Simulation summary

With GGA-PBE, we obtain for CrTaO4 in I41md a bulk modulus B_0 of 210 GPa. In the lab, CrTaO4 (alloy, P42/mnm) shows a bulk modulus of 181 GPa.

With r²SCAN, we obtain for WOsB in Ima2 a bulk modulus B_0 of 377 GPa.

With r2SCAN+rVV10, we obtain for Ba3UN4 in Fmm2 a bulk modulus B_0 of 70 GPa.

With r²SCAN, we obtain for Cu3ScAl4O12 in Im-3 a bulk modulus B_0 of 237 GPa.

With r²SCAN, we obtain for BaRu2Sb2 in I4/mmm a bulk modulus B_0 of 62 GPa.

With r²SCAN, we obtain for NaCo(CO3)2 in R3 a bulk modulus B_0 of 72 GPa.

With r2SCAN+rVV10, we obtain for dysprosium oxytelluride in I4/mmm a bulk modulus B_0 of 92 GPa.

Calculations on Ta9H7 in Imm2 with r²SCAN yield a bulk modulus B_0 of 218 GPa.